## AgSbI4 (space group P3m1, no. 156)
PBE+D3(BJ) results
remark: without LO-TO splitting
highest Γ-point phonon frequency: 164 cm-1

## CuPt-ordered InGaSb2 (space group R3m), +1.2% biaxial strain in the (0001) plane
PET-OMat-S (machine-learned potential) results
remark: without LO-TO splitting
highest Γ-point phonon frequency: 190 cm-1

## PtNi4CuAl6 (space group Pm, no. 6)
PET-OMat-S (machine-learned potential) results
remark: without LO-TO splitting
highest Γ-point phonon frequency: 367 cm-1

## KCuH3 (space group Pm-3m, no. 221)
r²SCAN results
remark: without LO-TO splitting
highest Γ-point phonon frequency: 1042 cm-1

## zinc-blende InAs (space group F-43m), +2.4% biaxial strain in the (111) plane, other dimensions held
GFN1-xTB (tight binding) results
remark: without LO-TO splitting
highest Γ-point phonon frequency: 212 cm-1
measured: unstrained InAs (zinc blende, F-43m): highest zone-centre phonon 218.7 cm⁻¹ (300 K, micro-Raman backscattering)

## Zn2SeTe (space group P3m1), +1.5% shear strain between [11-20] and [1-100]
PET-OMAD-S (machine-learned potential) results
remark: without LO-TO splitting
highest Γ-point phonon frequency: 210 cm-1

## Mg2CdZnO4 (space group Pm, no. 6), +2% (001) biaxial strain, out-of-plane dimension fixed
PBEsol results
remark: without LO-TO splitting
highest Γ-point phonon frequency: 546 cm-1

## ordered Ga0.5Al0.5P (space group R3m, no. 160), lattice fixed to that of GaAlAs2
PBEsol results
remark: without LO-TO splitting
highest Γ-point phonon frequency: 392 cm-1